DFT results

HSE06 hybrid DFT predicts that hexagonal Y-Ru compound YRu (P6<sub>3</sub>/mmc) (remark: without LO-TO splitting) has a top optical phonon of 326 cm⁻¹.
vdW-DF2 gives monoclinic PSeCl (P2<sub>1</sub>/m) (remark: without LO-TO splitting) a top optical phonon of 332 cm⁻¹.
PET-OMat-S (machine-learned potential) gives tetragonal iron scandium nitride Fe<sub>6</sub>Sc<sub>2</sub>N (P4/mmm) (remark: without LO-TO splitting) a top optical phonon of 506 cm⁻¹.
r2SCAN meta-GGA gives tetragonal calcium indium selenide CaIn<sub>2</sub>Se<sub>4</sub> (P-42m) (remark: without LO-TO splitting) a top optical phonon of 226 cm⁻¹.
r2SCAN meta-GGA predicts that PuSb (P4/mmm) (remark: doubtful; without LO-TO splitting) has a top optical phonon of 121 cm⁻¹.
PET-OMat-S (machine-learned potential) predicts that ScAgNiGa (P-3m1) (remark: without LO-TO splitting) has a top optical phonon of 241 cm⁻¹.
MACE-MPA-0 (machine-learned potential) predicts that monoclinic hafnium vanadium carbide Hf<sub>2</sub>V<sub>2</sub>C<sub>3</sub> (C2/m) (remark: without LO-TO splitting) has a top optical phonon of 665 cm⁻¹.
DFT (PBEsol) gives tetragonal Mn<sub>2</sub>Ru<sub>4</sub>SiGe (P4/mmm) (remark: without LO-TO splitting) a top optical phonon of 349 cm⁻¹.
PET-OMat-S (machine-learned potential) gives hexagonal Ca-Fe compound CaFe<sub>5</sub> (P6/mmm) (remark: without LO-TO splitting) a top optical phonon of 292 cm⁻¹.
SevenNet-0 (machine-learned potential) gives hexagonal Nd-Cu-Pb compound NdCuPb (P6<sub>3</sub>/mmc) (remark: not the ground state; without LO-TO splitting) a top optical phonon of 156 cm⁻¹.
DFT (PBEsol) gives tetragonal Ti-Ir-Rh-Ga compound TiIrRhGa (I-4m2) (remark: without LO-TO splitting) a top optical phonon of 260 cm⁻¹.
MACE-MPA-0 (machine-learned potential) gives monoclinic potassium nickel palladium sulfide K<sub>4</sub>NiPdS<sub>4</sub> (C2/m) (remark: without LO-TO splitting) a top optical phonon of 350 cm⁻¹.
PET-OMAD-S+D3(BJ) (machine-learned potential) predicts that tetragonal zinc lutetium aluminum sulfide ZnLuAlS<sub>4</sub> (I-4) (remark: without LO-TO splitting) has a top optical phonon of 476 cm⁻¹.
MACE-MPA-0 (machine-learned potential) gives hexagonal cobalt nickel gallium antimonide Co<sub>2</sub>Ni<sub>2</sub>GaSb (P-6m2) (remark: without LO-TO splitting) a top optical phonon of 280 cm⁻¹.
BLYP gives Rb2SiH6 (Fm-3m) (remark: without LO-TO splitting) a top optical phonon of 1751 cm⁻¹. As measured, Rb2SiH6 (Fm-3m) has a highest zone-centre phonon of 1742 cm⁻¹ (powder, Raman).
PET-OMat-S (machine-learned potential) predicts that orthorhombic Zr-Tl compound Zr<sub>5</sub>Tl (Amm2) (remark: without LO-TO splitting) has a top optical phonon of 169 cm⁻¹.
PET-MAD-S 1.6 (machine-learned potential) gives rhombohedral In<sub>3</sub>BP<sub>4</sub> (R3m) (remark: without LO-TO splitting) a top optical phonon of 710 cm⁻¹.
PET-OMat-S (machine-learned potential) predicts that NiRuCu6 (P4/mmm) (remark: without LO-TO splitting) has a top optical phonon of 249 cm⁻¹.
DFT (PBEsol) gives rock-salt TlCl (Fm-3m) (remark: without LO-TO splitting) a top optical phonon of 77 cm⁻¹. In experiments on TlCl (Pm-3m), the zone-centre TO phonon is 63 cm⁻¹ (infrared reflectivity oscillator fit).
SevenNet-l3i5 (machine-learned potential) predicts that rhombohedral ruthenium gallium hydride RuGaH<sub>6</sub> (R-3) (remark: without LO-TO splitting) has a top optical phonon of 1601 cm⁻¹.
DFT (PBEsol) predicts that orthorhombic Ti<sub>2</sub>N<sub>2</sub>S (Cmc2<sub>1</sub>) (+2% strain applied along the [001] axis) (remark: without LO-TO splitting) has a top optical phonon of 774 cm⁻¹.
DFT (PBEsol) predicts that orthorhombic Sc-Zr-In compound ScZr<sub>4</sub>In (Cmmm) (remark: without LO-TO splitting) has a top optical phonon of 198 cm⁻¹.
r2SCAN+rVV10 predicts that trigonal Mn<sub>2</sub>GeBr<sub>6</sub> (P-31m) (remark: without LO-TO splitting) has a top optical phonon of 209 cm⁻¹.
PET-OMat-S (machine-learned potential) gives MnAg10 (C2/m) (remark: without LO-TO splitting) a top optical phonon of 158 cm⁻¹.